Computed values

Task: estimate the DFT-PBEsol result for the Mn-Fe-Pt-Pd compound MnFePtPd (space group Imm2).
Answer: net spin moment 0.00 μB per atom

Q: What does vdW-DF give for TiMo3 (space group Fm-3m) (+1% biaxial strain in the (111) plane)?
A: The average DOS within approximately ±0.2 eV of the Fermi level is 0.798 states/eV per atom and the average electron speed at the Fermi level is 5.633 10⁵ m/s.

Q: What does DFT-PBEsol give for MnPtPdZn (space group F-43m) (at 4 GPa)?
A: The mean atomic volume is 13.8 Å3/atom.

Q: What does DFT-HSE06 give for YPb2SbO6 (space group Fm-3m)?
A: The mean atomic volume is 14.4 Å3/atom.
When YPb2SbO6 (C2/c) is measured, the volume is 14.33 Å³/atom (300 K, diffraction).

Q: What does DFT (LDA) give for C6H2Cl4 (space group P2_1/c)?
A: The calculated bandgap is 3.28 eV.

Task: estimate the DFT-r2SCAN result for Mg2TaN3 (space group C2/m).
Answer: hole eff. mass (directional harmonic avg.) 0.518 m₀

Q: What does DFT-r2SCAN give for the Pd-In-Sn compound Pd3InSn2 (space group P6/mmm) (P6/mmm ordering, 60% unlike pairs)?
A: The average DOS within approximately ±0.4 eV of the Fermi level is 0.327 states/eV per atom.

Q: What does DFT-PBEsol give for ZnGaAlS4 (zinc gallium aluminum sulfide) (space group I-4) (under 0.5 GPa)?
A: The lowest zone-centre optic mode frequency (negative when imaginary) is 104.8 1/cm.

Q: What does DFT-PBEsol give for ordered In0.4Ga0.6P0.8Sb0.2 (space group Cm) (+1.2% uniaxial strain parallel to [010])?
A: The electron band mass is 0.06 m₀.

Task: estimate the DFT-PBEsol result for U3Sb4 (uranium antimonide) (space group I-43d) (+2.4% biaxial strain parallel to (111)).
Answer: mean atomic volume 26.3 Å3/atom
Experiment gives unstrained U3Sb4 (I-43d) a volume of 27.02 Å³/atom (diffraction).

Task: estimate the DFT-r2SCAN result for MoMn3S4 (space group P-43m) (remark: doubtful).
Answer: average DOS within approximately ±0.2 eV of the Fermi level 0.549 states/eV per atom, spin polarization P close to the Fermi level -100 % and largest local spin magnetic moment μ_spin 3.985 μB

Task: estimate the HSE06+D3 result for Ge2S3H2 (space group R-3) (-1.5% biaxial strain in the (0001) plane).
Answer: calculated bandgap 3.65 eV

Q: What does DFT-PBEsol give for NbPt6Zn (space group P4/mmm)?
A: The average DOS within approximately ±0.2 eV of the Fermi level is 0.512 states/eV per atom.

Q: What does PET-OMAD-S (machine-learned potential) give for RbMgCuTe2 (rubidium magnesium copper telluride) (space group I-4m2) (+3% uniaxial strain parallel to [110])?
A: The mean atomic volume is 29.2 Å3/atom.

Task: estimate the rVV10 result for MnGeSe4 (space group C2/m).
Answer: bulk modulus K 43 GPa

Q: What does OFR2 give for CuO (space group C2/m)?
A: The mean atomic volume is 9.9 Å3/atom.
Measurements on CuO (C2/c) find a volume of 9.85 Å³/atom (diffraction).

Task: estimate the r2SCAN+SOC result for La6UO12 (space group R-3) (remark: doubtful).
Answer: hole eff. mass (directional harmonic avg.) 4.416 m₀

Task: estimate the DFT-r2SCAN result for In2Ge2S7 (space group Fd-3m) (under 8 GPa).
Answer: calculated bandgap 0.00 eV

Q: What does DFT-r2SCAN give for WNb3C2N2 (space group P3m1)?
A: The bulk modulus K is 327 GPa.

Task: estimate the DFT-PBEsol result for the Mg-Ti-Hg-Ga compound MgTiHgGa (space group Pmmm).
Answer: average DOS within approximately ±0.2 eV of the Fermi level 0.469 states/eV per atom, average electron speed at the Fermi level 4.267 10⁵ m/s, Voigt–Reuss–Hill shear modulus 49.96 GPa, Young's modulus (Voigt–Reuss–Hill average) 127.1 GPa, Hill-averaged Poisson ratio 0.272 and polycrystalline longitudinal sound velocity 4.419 km/s

Task: estimate the PBEsol+DMFT result for MnAlBSnO6 (space group R3) (with the lattice vectors of HgAlBSnO6) (remark: doubtful: a control may not isolate what it is meant to, or may not be quite as described).
Answer: calculated bandgap 3.38 eV

Task: estimate the DFT-r2SCAN result for LiSb3O4Br2 (space group Amm2).
Answer: electron band mass 0.57 m₀

Q: What does rev-vdW-DF2 give for hafnium tetrachloride (space group P2/c) (+1% biaxial strain parallel to (001))?
A: The calculated direct band gap is 3.907 eV.

Task: estimate the PET-OMat-S (machine-learned potential) result for Ti3RuCoCu (space group I4/mmm) (+1.5% biaxial strain in the (001) plane, other dimensions held).
Answer: E_strained − E_unstrained 6.753 meV per atom and average in-plane stress (tensile positive) 4.972 GPa